First-principles data

According to MACE-MPA-0 (machine-learned potential), TiNbC2 in R-3m has a formation enthalpy of -0.74 eV/atom.

According to GGA-PBE, cubic ordered Ba0.5Sr0.5TiO3 in #225 (uniaxial [001] strain of -2%) has a density ρ of 5.502 g cm⁻³, an avg. NN distance r_NN of 2.144 Å, a shortest center-to-vertex distance in the O coordination polyhedron of 1.955 Å, a longest O bond length in the first coordination shell of 2.005 Å and an avg. transverse strain ε_T of 0.529 %.

At the r²SCAN level, Sc2GaAlO6 in Cm (-3% uniaxial strain along [010], other dimensions held) shows an avg. NN distance r_NN of 1.904 Å, a shortest center-to-vertex distance in the Sc coordination polyhedron of 1.946 Å and a longest Sc bond length in the first coordination shell of 2.215 Å.

At the PET-OMAD-S+D3(BJ) (machine-learned potential) level, red HgI2 (under biaxial strain of -1.2% in the (001) plane) shows an atomic volume of 36.2 Å^3/atom. Experimentally, unstrained HgI2 (P42/nmc) has a volume of 39.46 Å³/atom (diffraction).

According to PET-OMAD-S (machine-learned potential), tetragonal Bi2 Ga1 Tl1 in #123 has a formation enthalpy of 0.05 eV/atom.

According to GGA-PBE, cubic Ga1 Mn1 Ni2 in #225 has a net spin moment of 1.01 μB per atom. When it is measured, the saturation moment per atom is 1.05 μB.

According to SevenNet-l3i5 (machine-learned potential), orthorhombic Cu1 Ni1 Sn8 in #21 has a B_0 of 50 GPa.

According to PET-OMat-S (machine-learned potential), zinc-blende ZnO (uniaxial [111] strain of -3%) has an atomic volume of 12.2 Å^3/atom. As measured, unstrained ZnO (P63mc) has a volume of 11.90 Å³/atom (298 K, diffraction).

According to GGA-PBEsol, PtNiGe2 in Pmn21 has an atomic volume of 14.8 Å^3/atom.

At the HSE06@PBE level, MgGe2TeO6 in Fm-3m shows a calculated minimum direct band gap of 3.574 eV.

At the PBE+D3(BJ) level, rhombohedral Al1 In1 O3 in #155 (under biaxial strain of -0.5% in the (0001) plane) (remark: doubtful) shows a hole effective mass m_h* harmonically averaged over directions of 1.683 mₑ.

According to GGA-PBE, WO3 in Pm-3m (+1.5% biaxial strain in the (110) plane) has a total energy per atom referenced to zero strain of 8.233 meV per atom and a mean in-plane stress σ_∥ (positive = tensile) of 6.077 GPa.

According to GGA-PBEsol, trigonal Cd3 Mg3 S5 Te1 in #156 has a unit-cell parameter a of 4.145 Å, a c of 20.20 Å, a density ρ of 3.858 g cm⁻³, an avg. NN distance r_NN of 2.499 Å, a shortest center-to-vertex distance in the Cd coordination polyhedron of 2.509 Å and a longest Cd bond length in the first coordination shell of 2.802 Å.

According to GGA-PBEsol, rhombohedral Co6 Cu1 in #166 (under biaxial strain of +2% in the (0001) plane) has an atomic volume of 10.8 Å^3/atom.

According to GGA-PBEsol, tetragonal Al1 Nb1 O4 in #115 (remark: doubtful) has a hole effective mass m_h* harmonically averaged over directions of 1.034 mₑ.

According to HSE, a sheet of CrAlBr6 has an E_vac − E_CBM of 4.33 eV.